First-principles data

[B3LYP] Fe2MnGa in Fm-3m: volume = 14.1 Å³ per atom
[DFT-PBEsol] indium monoiodide (InI) in Cmcm: volume = 34.6 Å³ per atom [observed: volume = 37.35 Å³/atom (diffraction)]
[AM05] beta-sodium tetrahydridoborate in P4₂/nmc: volume = 9.3 Å³ per atom
[vdW-DF2] B20 PtAl in P2₁3: volume = 16.0 Å³ per atom
[r²SCAN+D4] hcp chromium(I) hydride: volume = 7.7 Å³ per atom
[DFT-PBE] rock salt lithium bromide: volume = 20.9 Å³ per atom [observed: volume = 20.81 Å³/atom (diffraction)]
[r²SCANh] Ba2 Cu1 O6 Te1 in C2/m: volume = 14.1 Å³ per atom [observed: Ba2 Cu1 O6 Te1 (I4/m): volume = 13.50 Å³/atom (diffraction)]
[PET-MAD (a learned potential that was trained on r²SCAN), at its own relaxed structure and not DFT's] Ru2TiGe in Fm-3m: volume = 13.8 Å³ per atom
[vdW-DF3-opt2] potassium cyanide (KCN) in Pmmn: volume = 21.9 Å³ per atom
[r²SCANh] cattierite (cobalt disulphide): volume = 14.3 Å³ per atom [observed: volume = 14.16 Å³/atom (295 K, diffraction)]
[HSE06+D3] gamma-CuTi-type TiAg: volume = 16.2 Å³ per atom [observed: TiAg (P4/mmm): volume = 17.17 Å³/atom (diffraction)]
[DFT-PBEsol] Rh2S3 in Pbcn: volume = 15.3 Å³ per atom [observed: volume = 15.54 Å³/atom (diffraction)]
[LAK] defect chalcopyrite ZnGa2S4 in I-4: volume = 21.7 Å³ per atom
[r²SCANh] Rb in Im-3m: volume = 95.5 Å³ per atom [observed: volume = 88.70 Å³/atom (90 K, diffraction)]
[vdW-DF-cx] disilver tungstate (Ag₂WO₄) in Pnn2: volume = 13.3 Å³ per atom
[DFT-PBEsol] B4 Be4 Na2 O11 in P1: volume = 9.6 Å³ per atom